Calculated properties

Cs2PbCrCl6 (I4/m) was studied in r²SCAN+rVV10 (remark: the magnetic order is undecided), where its magnetic moment equals 0.00 μB per atom.
CeOCl (P4/nmm) was studied in r2SCAN, where its density equals 5.57 g/cm³, its energy above competing phases equals -192 meV/atom and its cohesive energy equals 6.13 eV/atom. In the lab, it shows a density of 5.5 g/cm³ (tetragonal).
Within r2SCAN, K2PdC2 (P-3m1) is found to have a density of 2.91 g/cm³, an energy above competing phases of -25 meV/atom and a cohesive energy of 4.27 eV/atom.
Li13Cr5O18 (Cm) was studied in r²SCAN+U+rVV10, where its density equals 2.86 g/cm³ and its energy above competing phases equals 32 meV/atom.
Within r2SCAN, LaNbO4 (I41/amd) is found to have a volume of 16.5 Å³ per atom. Experiment gives LaNbO4 (C2/c) a volume of 13.85 Å³/atom (diffraction).
RbMg2PS (I4mm) was studied in r2SCAN, where its formation energy equals -1.16 eV per atom.
YGeNbO6 (P312) was studied in r2SCAN, where its density equals 5.32 g/cm³, its energy above competing phases equals 86 meV/atom and its cohesive energy equals 6.33 eV/atom.
CsNaLa2O4 (P21) was studied in r²SCAN+rVV10, where its calculated band gap equals 3.83 eV.